First-principles data

GFN1-xTB (tight binding) gives InGa₃P₃As in R3m, rhombohedral (-1.5% biaxial strain in the (0001) plane, other dimensions held) (remark: without LO-TO splitting) a maximum zone-center phonon frequency (no LO-TO splitting) of 357 cm^-1.
TM gives AuSnAs in P3m1, trigonal a volume of 21 Å3/atom.
SevenNet-l3i5 (machine-learned potential) gives Ta2NiAl3 in P63/mmc an elastic constant C44 of 69.10 GPa, a Poisson's ratio from the Hill-averaged bulk and shear moduli of 0.288, a polycrystalline longitudinal sound velocity of 5.238 km/s, a S-wave velocity of the polycrystalline material of 2.860 km/s and a Debye temperature from elastic constants of 387.0 K.
PET-OMAD-S+D3(BJ) (machine-learned potential) gives In₂CS in P-4m2, tetragonal an elastic constant C44 of 35.33 GPa, a Poisson's ratio from the Hill-averaged bulk and shear moduli of 0.323, a polycrystalline longitudinal sound velocity of 4.819 km/s, a S-wave velocity of the polycrystalline material of 2.464 km/s and a Debye temperature from elastic constants of 302.7 K.
DFT-PBEsol predicts that Mg₄HgZnO₆ in P-3m1, trigonal has a formation enthalpy of -2.1 eV/atom.
LDA (VWN) predicts that CsPb₂F₅ in I4/mmm, tetragonal has a hole conductivity effective mass (directional harmonic mean) of 0.852 m_0.
rVV10 gives ZrVSe₄ in C2/m, monoclinic a lowest zone-center optical phonon frequency (negative if imaginary) of 68.89 cm^-1.
SOGGA predicts that TiSiC2 in R3m (remark: doubtful) has an electron effective mass m* of 0.77 m_0.
TM predicts that InPS₄ in I-4, tetragonal (+1.5% uniaxial strain along [001]) has a volume of 24 Å3/atom. In experiments on unstrained InPS4 (I-4), the volume is 23.87 Å³/atom (diffraction).
DFT (LDA) predicts that YZn₃Al₂ in P6/mmm, hexagonal has a volume of 17 Å3/atom.
DFT-r2SCAN gives NbW₂Mo in F-43m, cubic (remark: doubtful) a near-Fermi-level density of states (DOS, window half-width ≈ 0.2 eV) of 0.392 states/eV per atom.
DFT-PBEsol predicts that Cd5S3Se2 in I-4m2 (+1% uniaxial strain along [001]) (remark: without LO-TO splitting) has a maximum zone-center phonon frequency (no LO-TO splitting) of 279 cm^-1.
PET-OMAD-S (machine-learned potential) predicts that SrCaPI in R3m, rhombohedral has a volume of 31 Å3/atom.
DFT-r2SCAN gives AgZnAsS₄ in I-4, tetragonal a mass density of 4.102 g/cm3, a nearest-neighbor distance averaged over all atoms of 2.267 Å, a cell length a of 5.526 Å, a length of lattice vector c of 9.977 Å and a mean radius of the first coordination shell around the sulfur site of 2.194 Å.
SG4 gives BaCaSe₂ in P6₃/mmc, hexagonal a formation enthalpy of -2.0 eV/atom.
PET-OMat-S (machine-learned potential) gives RbKZn₂As₂ in P-3m1, trigonal (remark: without LO-TO splitting) a maximum zone-center phonon frequency (no LO-TO splitting) of 223 cm^-1.
PET-MAD-S 1.6 (machine-learned potential) predicts that Ca₂HgCuP₂ in P-6m2, hexagonal has a formation enthalpy of -0.7 eV/atom.
DFT-PBEsol gives PbGe₂ in I4₁/amd, tetragonal a formation enthalpy of 0.2 eV/atom.
r2SCAN+D3(BJ) gives h-gallium telluride (+2.4% uniaxial strain along [1-100]) an average Poisson strain of -0.514 %.
PBEsol+D3(BJ) gives P₂SSe₂ in Immm, orthorhombic (remark: doubtful) a near-Fermi-level density of states (DOS, window half-width ≈ 0.4 eV) of 0.307 states/eV per atom.
r2SCAN+rVV10 predicts that Hf₈Co₂MgAg in I4/mmm, tetragonal has a formation enthalpy of -0.1 eV/atom.
HSE03 gives Ba3PtAu2As3 in R32 a lowest zone-center optical phonon frequency (negative if imaginary) of 61.49 cm^-1.
DFT-r2SCAN predicts that Ag₂ZnSiS₄ in Pmn2₁, orthorhombic (+2% biaxial strain in the (001) plane) has a cell length a of 7.469 Å, a b lattice parameter of 7.185 Å, a length of lattice vector c of 6.346 Å, a mass density of 4.265 g/cm3, a nearest-neighbor distance averaged over all atoms of 2.267 Å and a minimum first-shell distance around S of 2.130 Å. In the lab, unstrained Ag2ZnSiS4 (monoclinic, Pc) shows a density of 4.366 g/cm³ (calculated from X-ray cell).
DFT-HSE06 gives LaAuCu₄ in F-43m, cubic a calculated bandgap energy of 0.0 eV.